Calculations on PbGeSi14 in P-42m (+2% biaxial strain in the (100) plane) with PET-MAD-S 1.6 (machine-learned potential) yield an energy relative to the unstrained cell of 7.148 meV/atom and a mean in-plane stress, positive in tension of 2.600 GPa.
Calculations on Mo2VZrSi4 in Pmm2 with PBE yield an energy of formation of -0.28 eV per atom.
Calculations on CaPtGa in Pnma (+1% uniaxial strain along [100]) with PET-OMat-S (machine-learned potential) yield a volume of 20.5 Å³ per atom. In experiments on unstrained CaPtGa (Pnma), the volume is 20.14 Å³/atom (diffraction).
With SevenNet-0 (machine-learned potential), we obtain for ordered Si0.5Sn0.25Ge0.25 in P31m (-3% isotropic strain within the (0001) plane) an energy relative to the unstrained cell of 15.11 meV/atom and a mean in-plane stress, positive in tension of -3.378 GPa.
With PBEsol, we obtain for MnCuZnAl in P4mm (+2.25% shear strain between [100] and [001]) a density of states within about 0.4 eV of the Fermi level of 0.458 states/eV per atom, a spin polarisation near the Fermi level of -21.07 % and a largest spin moment on one atom of 2.734 μB.
Calculations on NaCdHBr2 in Pmmm with PBEsol yield an energy of formation of -0.84 eV per atom.
With PBEsol, we obtain for PbSnSi2O8 in Imm2 a mean electron mass of 0.22 electron masses.
With rVV10, we obtain for ReW3Se8 in P-6m2 (pressurized to 4.5 GPa) a density of states within about 0.4 eV of the Fermi level of 0.260 states/eV per atom.